Calculated properties

MgHg7S4Se4 (P3m1), +2.4% (11-20) biaxial strain / DFT-LDA / calculated band gap: 0.0 eV
ZrTa4 (Fmmm) / rMS-RPBEl / calculated band gap: 0.0 eV
ordered Hf0.75Zr0.25O2 (I-42m), +1% (001) biaxial strain / HSE06@PBE / calculated band gap: 6.2 eV
AlBN2 (P-6m2) / HSE06 hybrid DFT / calculated band gap: 3.7 eV
Sc3Pd2Ag (P4/mmm) / HSE06 hybrid DFT / calculated band gap: 0.0 eV
FePt2Ni (Pmmm) / HISS / calculated band gap: 0.0 eV
Al4Ge4Te3S (Pm), cell parameters taken from Ga4Ge4Te3S / GW (G0W0@r2SCAN) / calculated band gap: 1.4 eV
BaCaHf2O6 (Fm-3m), cell parameters taken from BaSrHf2O6 / MS1 / calculated band gap: 4.0 eV
spinel-type Li2MoO4 / DFT-LDA / calculated band gap: 4.1 eV
BaLa2SnO6 (R-3) / evGW0@r2SCAN / calculated band gap: 5.4 eV
Pb4ZnS5 (I4) / GGA-PBEsol / calculated band gap: 0.9 eV
Ag5Al2 (I4/mmm) / optB88-vdW / calculated band gap: 0.0 eV
Bi3As5Te6 (Pm), +2% biaxial strain in the (001) plane / HSE12 / calculated band gap: 0.0 eV
RuIr (Pmma) / DFT-LDA / calculated band gap: 0.0 eV
K2Li2HfS4 (C2/m) / r2SCAN meta-GGA / calculated band gap: 1.8 eV
BiNS2F6 (Cmmm), [100], [010] shear strain component = +2.25% / EV93 / calculated band gap: 2.2 eV
C5H3I2N (Fmm2) / HSE06+D3 / calculated band gap: 4.2 eV
Y2HfO5 (Cmcm), -1.2% biaxial strain in the (001) plane / PBE0@PBE / calculated band gap: 6.7 eV
MnGeO2 (P4/nmm) / PBEsol+DMFT / calculated band gap: 1.7 eV
Ti6GaN (R-3) / SCAN+rVV10 / calculated band gap: 0.0 eV
Cs2AgPbBr5Cl (I4mm) / OFR2 / calculated band gap: 0.0 eV
α-TeO2 (P41212) / HSE06 hybrid DFT / calculated band gap: 4.1 eV [experimental value: band gap 3.58 eV (powder, 295 K, diffuse reflectance)]
C6H5ClN2 (P-1) / DD-RSH-CAM / calculated band gap: 5.4 eV
CuZn7 (Fm-3m) / DFT-LDA / calculated band gap: 0.0 eV
Lu2YAlO6 (R-3), cell parameters taken from La2YAlO6 / MS2 / calculated band gap: 3.9 eV
HfZr2STe5 (Cm) / r2SCAN+D3(BJ) / calculated band gap: 0.0 eV
Ag3SCl2 (Immm) / HSE06 hybrid DFT / calculated band gap: 0.0 eV
Sn2BiSbTe5 (Cmc21) / r2SCAN0 / calculated band gap: 0.8 eV
Au3NbTe4 (Ima2) / vdW-DF2 / calculated band gap: 0.0 eV
Ru13Ir3 (P4/mmm) / r2SCAN meta-GGA / calculated band gap: 0.0 eV
Ag2CdZn3Ga2S8 (P1), +3% [010] uniaxial strain, lateral dimensions fixed / HSE06 hybrid DFT / calculated band gap: 2.6 eV
Sc2PSe (Pmmn), cell parameters taken from Sc2AsSe / HSE06 hybrid DFT / calculated band gap: 0.0 eV